crystal & space group & case & theory & remark & result & experiment \\
\hline
ordered Ta₀.₅Nb₀.₅N & P4/mmm & lattice fixed to that of TaNbC₂ & r2SCAN meta-GGA & - & mean nearest-neighbor separation 2.229 Å; average distance from the N site to its 6 nearest neighbors 2.236 Å & - \\
2H-SnS2 & P-3m1 & -1% biaxial strain in the (0001) plane & GW (G0W0@PBE) & - & calculated energy gap 2.05 eV & unstrained SnS2 (berndtite, P-3m1): band gap = 2.1 eV \\
Cu₃AgI₄ & P-43m & - & vdW-DF & - & average volume per atom 33.3 Å³ per atom & - \\
rock-salt ScAs & Fm-3m & - & optB88-vdW & - & average volume per atom 20.7 Å³ per atom & volume = 20.39 Å³/atom (diffraction) \\
AlTaCN & P3m1 & - & optB86b-vdW & - & average volume per atom 12.6 Å³ per atom & - \\
gamma-TiAl & P4/mmm & - & r2SCAN meta-GGA & - & lowest zone-center optical phonon frequency (negative if imaginary) 280.2 cm⁻¹ & - \\
K₄H₃F & Pm-3m & - & PET-OMAD-S (machine-learned potential) & - & S-wave velocity of the polycrystalline material 2.570 km s⁻¹; Debye characteristic temperature from elastic data 307.2 K & - \\
cubic KTaO₃ & - & (001) biaxial strain, ε = -1.2% & PET-OMat-S (machine-learned potential) & - & strain energy Es 5.540 meV per atom; average in-plane stress (tensile positive) -5.852 GPa & - \\
α-rhombohedral B & - & - & DFT (PBEsol) & - & lowest zone-center optical phonon frequency (negative if imaginary) 489.1 cm⁻¹; Tr(κL)/3 at 300 K 114.1 W/m·K; κL (⊥ c, 300 K) 88.57 W/m·K; c-axis κ_lat at 300 K 165.1 W/m·K; κl,avg (300 K, no isotope scattering) 133.1 W/m·K & B (phase not stated): thermal conductivity = 27 W/(m K) (crystalline); B (β-rhombohedral, R-3m): thermal conductivity = 27.4 W/(m K) (298 K) \\
NaAsCO & R3m & - & DFT (PBEsol) & - & E_form -0.34 eV/atom & - \\
MoSiC₂ & P6₃mc & - & PET-OMAD-S (machine-learned potential) & - & VRH shear modulus G 75.69 GPa; Young's modulus E in the Hill approximation 202.9 GPa; elastic modulus C11 318.2 GPa; elastic modulus C12 139.3 GPa; elastic modulus C13 142.7 GPa; elastic modulus C33 436.3 GPa & - \\
α-AlF3 & R-3c & at 2.5 GPa & PET-MAD-S 1.6+D3(BJ) (machine-learned potential) & without LO-TO splitting & ω_max(Γ) 693 cm⁻¹ & - \\
HfV₂B₆ & R-3m & - & TPSS & doubtful: it includes the strain energy of another functional's geometry & E_form -0.80 eV/atom & - \\
antiperovskite Sc₃InN & Pm-3m & - & AM05 & - & average volume per atom 17.4 Å³ per atom & volume = 17.60 Å³/atom (diffraction) \\
VCr₃ & Fm-3m & - & AM05 & - & density of states N(E) averaged over approximately EF ± 0.4 eV 0.595 states/eV per atom & - \\
L12 AuCu₃ & Pm-3m & at p = 12 GPa & SCAN & - & average volume per atom 12.0 Å³ per atom & AuCu3 (Pm-3m) at ambient pressure: volume = 13.08 Å³/atom (diffraction) \\
elpasolite Cs₂NaYCl₆ & - & - & HSE06@PBE & - & calculated direct gap Eg,dir 6.695 eV & - \\
ordered Si₀.₅Ge₀.₂₅Sn₀.₂₅ & Pmm2 & (001) in-plane biaxial strain of +2.25%, no out-of-plane cell relaxation & GFN1-xTB (tight binding) & - & strain energy Es 12.08 meV per atom; average in-plane stress (tensile positive) 3.325 GPa & - \\
rutile SnO₂ & - & (001) biaxial strain, ε = -2% & revTPSS & - & calculated energy gap 1.03 eV & unstrained SnO2 (P42/mnm): band gap = 3.5 eV (approximate) \\
L12 Ag3Mg & Pm-3m & - & DFT (PBEsol) & - & calculated energy gap 0.00 eV & - \\
B1 CaTe & - & - & HSE06 hybrid DFT & - & calculated energy gap 2.24 eV & optical gap = 4.1 eV \\
AlB₂N₃ & I-4m2 & (001) biaxial strain, ε = -1.6% & MS2 & doubtful & hole effective mass mh* harmonically averaged over directions 0.773 m_0 & - \\
ordered Mg₀.₅Zn₀.₅Se & R-3m & (0001) biaxial strain, ε = -1% & DFT (PBEsol) & - & length of lattice vector a 3.755 Å; lattice parameter c 18.71 Å; mass density 5.398 g cm⁻³; mean nearest-neighbor separation 2.652 Å; d_min(Mg–first shell) 2.710 Å; largest Mg–ligand distance in the first coordination shell 2.710 Å & - \\
Ag2InAu & P4/mmm & - & DFT (PBE) & - & E_form -0.09 eV/atom & - \\